Calculated properties

According to r2SCAN, orthorhombic Rh2Ni3 (Immm) ((100) plane strained biaxially by -1%) has a longest Ni–X distance (X = first-shell neighbor) of 2.627 Å and a strain along the (100) plane normal of 0.773 %. At the LDA level, rhombohedral BaSnO3 (R-3c) shows a calculated lowest direct bandgap of 0.906 eV. When BaSnO3 (cubic perovskite, Pm-3m) is measured, the smallest direct gap is 3.1 eV (single crystal, optical transmission).